First-principles data

We ran r²SCAN on triclinic Cu6GeSi2S9 (P1) and found that its calculated band gap is 0.8 eV. We ran r2SCAN+U on the (1 1 0) surface plane of triclinic Ca4V2O9 (P-1) and found that its surface energy is 0.6 J/m2. When hexagonal Li2AcPt3 (P6/mmm) is calculated with r²SCAN, the bulk modulus is 111 GPa. When hexagonal RbSnSb (P6_3mc) is calculated with r²SCAN, the electronic permittivity by r2SCAN is 9.75. We ran r²SCAN on cubic BaPdSi (P2_13) and found that its formation energy is -0.8 eV/atom. When rhombohedral MoHg6As7P7 (R3) is calculated with r2SCAN+rVV10, the shear modulus is 12 GPa and the Young's modulus is 32 GPa. When the (0 0 1) surface plane of monoclinic Cu2MgZrO4 (P2/m) (on: cation) is calculated with r²SCAN, the adsorption energy of CO on a metal or metalloid ion is -1.96 eV. When triclinic In8CAs7HS31 (P1) is calculated with r2SCAN+rVV10, the density is 3.38 g/cm³, the energy above competing phases is 125 meV/atom and the cohesive energy is 3.35 eV/atom. We ran r2SCAN+U on Ba2Fe2As4O11 (I4/mcm) and found that its density is 4.67 g/cm³ and its energy above competing phases is -21 meV/atom. When triclinic In13CmSe21 (P1) is calculated with r2SCAN+rVV10, the calculated band gap is 0.9 eV. We ran HSE on SrMgO2 (P63/mmc) and found that its formation energy is -2.6 eV/atom. When hexagonal AlTi6O3 (P6_3/mmc) is calculated with GGA-PBEsol, the bulk modulus is 184 GPa. We ran r²SCAN on wurtz-stannite Li2CdSnS4 and found that its volume is 23 Å³/atom. In experiments on it, the volume is 22.48 Å³/atom (296 K, diffraction). When tetragonal La9Pt26B10 (I4/mmm) is calculated with r²SCAN, the formation energy is -0.9 eV/atom. We ran r²SCAN on Li4Sc3Zr7Ir8Cu3Sn6Sb4 (Cm) and found that its bulk modulus is 139 GPa. When Cu2BeSiTe4 (I-4) is calculated with HSEsol, the volume is 24 Å³/atom. When interstitial oxygen (O_i) in rhombohedral Ca3SiO5 (R3m) is calculated with r²SCAN, the binding energy of one added O atom is -0.24 eV, the volume that one added O atom takes up is 11.8 Å³ and the change of the cell's net moment with one O atom added is 0.00 μB. We ran r²SCAN on orthorhombic CaYSc2Si2S2 (Pmmn) and found that its density is 3.53 g/cm³, its energy above competing phases is 9 meV/atom, its cohesive energy is 5.31 eV/atom and its states at Fermi level is 0.35 per eV per atom. We ran r²SCAN on Cr23C6-type Fe23B6 (Fm-3m) and found that its volume is 10 Å³/atom. When it is measured, the volume is 10.74 Å³/atom (diffraction). We ran r²SCAN on orthorhombic CaY2Sb3 (Immm) and found that its formation energy is -1.2 eV/atom. We ran r²SCAN on Zr11C8 (C2/m) (remark: the magnetic order is undecided) and found that its largest atomic moment is 0.08 μB, its magnetisation is 0.04 T and its size of the spin polarisation at Fermi level is 24 %. When trigonal Cu3Be8Si (P3m1) is calculated with r²SCAN, the density is 4.47 g/cm³, the energy above competing phases is 103 meV/atom, the cohesive energy is 3.91 eV/atom and the states at Fermi level is 0.17 per eV per atom. When orthorhombic LiMgCd3InO6 (Fdd2) is calculated with r²SCAN, the volume is 12 Å³/atom. When Sr6ZrO8 (Fm-3m) is calculated with PBE0, the calculated band gap is 6.0 eV.